{"formula": "tetragonal Hf2C", "sg": "#136", "xc": "DFT (LDA)", "average volume per atom [Å³/atom]": 15.7}
{"formula": "cubic TiRhCuGa", "sg": "#216", "case": "ε_biax = +1.2% in the (111) plane", "xc": "DFT-r2SCAN", "average volume per atom [Å³/atom]": 14.0}
{"formula": "rhombohedral MgPbSSe", "sg": "#160", "xc": "DFT-r2SCAN", "elastic Debye temperature θ_D [K]": 271.0}
{"formula": "monoclinic Sn2Nb2O7", "sg": "#12", "xc": "DFT-HSE06", "calculated electronic band gap [eV]": 2.81, "measured": "Sn2Nb2O7 (pyrochlore, cubic, Fd-3m): band gap 2.22 eV (powder, UV-vis diffuse reflectance)"}
{"formula": "K2CdBrCl3", "sg": "Cm", "xc": "DFT-HSE06", "ΔE_f [eV per atom]": -1.68}
{"formula": "trigonal Ti3MoAl2", "sg": "#164", "xc": "DFT-PBEsol", "remark": "doubtful", "electron-phonon resistivity at 300 K [μΩ·cm]": 64.2}
{"formula": "orthorhombic TaNi2", "sg": "#65", "case": "using the TaRh2 cell parameters", "xc": "DFT-PBEsol", "minimum optical phonon frequency ω_min at the Γ point (imaginary modes negative) [cm-1]": -46.07}
{"formula": "hexagonal Hf2GaN", "sg": "#194", "case": "+1.5% [1-100] uniaxial strain", "xc": "DFT-PBEsol", "remark": "doubtful", "density of states within about 0.2 eV of the Fermi energy [states/eV per atom]": 0.297}
{"formula": "Ba2Al3Si", "sg": "P-6m2", "xc": "DFT-PBEsol", "bulk modulus [GPa]": 45}
{"formula": "trigonal Ba2H3Br", "sg": "#164", "xc": "PET-MAD-S 1.6 (machine-learned potential)", "average volume per atom [Å³/atom]": 21.7, "measured": "volume 21.56 Å³/atom (diffraction)"}
{"formula": "tetragonal KNaIn2Si2", "sg": "#99", "xc": "r2SCAN+SOC", "average volume per atom [Å³/atom]": 26.7}
{"formula": "trigonal Cd5SnS4Te2", "sg": "#156", "xc": "DFT-PBEsol", "average volume per atom [Å³/atom]": 29.0}
{"formula": "orthorhombic Sr3Ga2SnSi", "sg": "#44", "case": "applied [001]–[100] shear of +2.25%", "xc": "DFT-PBEsol", "calculated electronic band gap [eV]": 0.00}
{"formula": "TiMoNiAu", "sg": "P4mm", "xc": "DFT-PBEsol", "in-plane ρλ product [10⁻¹⁶ Ω m²]": 7.189, "(ρλ)_c [10⁻¹⁶ Ω m²]": 13.08}
{"formula": "monoclinic CsKGe2F6", "sg": "#6", "xc": "DFT-PBEsol", "average volume per atom [Å³/atom]": 20.2}
{"formula": "trigonal Ga2AlN2P", "sg": "#156", "xc": "MACE-MPA-0 (machine-learned potential)", "minimum optical phonon frequency ω_min at the Γ point (imaginary modes negative) [cm-1]": 89.52}
{"formula": "tetragonal Zr4RuRh", "sg": "#123", "xc": "revTPSS", "density of states within about 0.2 eV of the Fermi energy [states/eV per atom]": 0.790}
{"formula": "tetragonal TiAuZn2", "sg": "#123", "xc": "DFT (LDA)", "average volume per atom [Å³/atom]": 14.8}
{"formula": "orthorhombic Pb3CaTe4", "sg": "#65", "xc": "DFT-PBEsol", "mass density [g/cm³]": 7.360, "avg. NN distance r_NN [angstrom]": 3.192, "a-axis lattice constant [angstrom]": 9.086, "unit-cell edge length b [angstrom]": 12.84, "unit cell dimension c [angstrom]": 4.532, "average of the 6 shortest interatomic distances from the Ca site [angstrom]": 3.175}
{"formula": "rhombohedral FrRuF6", "sg": "#148", "xc": "DFT-PBEsol", "remark": "doubtful", "a-axis lattice constant [angstrom]": 8.052, "unit cell dimension c [angstrom]": 8.133}
{"formula": "hexagonal BaPdO3", "sg": "#186", "case": "-1.2% [11-20] uniaxial strain", "xc": "DFT-r2SCAN", "mean transverse strain ε_trans [%]": 0.257}
{"formula": "monoclinic Rb4TeSeS4", "sg": "#8", "case": "using the Cs4TeSeS4 cell parameters", "xc": "DFT-HSE06", "remark": "without LO-TO splitting", "highest optical phonon frequency at Γ [cm-1]": 387}
{"formula": "hexagonal Ga2Sb", "sg": "#194", "case": "uniaxial strain ∥ [0001]: +2.4%, transverse dimensions constant", "xc": "DFT-r2SCAN", "minimum optical phonon frequency ω_min at the Γ point (imaginary modes negative) [cm-1]": -71.93}
{"formula": "orthorhombic SrCaN12", "sg": "#22", "xc": "DFT-PBEsol", "average volume per atom [Å³/atom]": 13.8}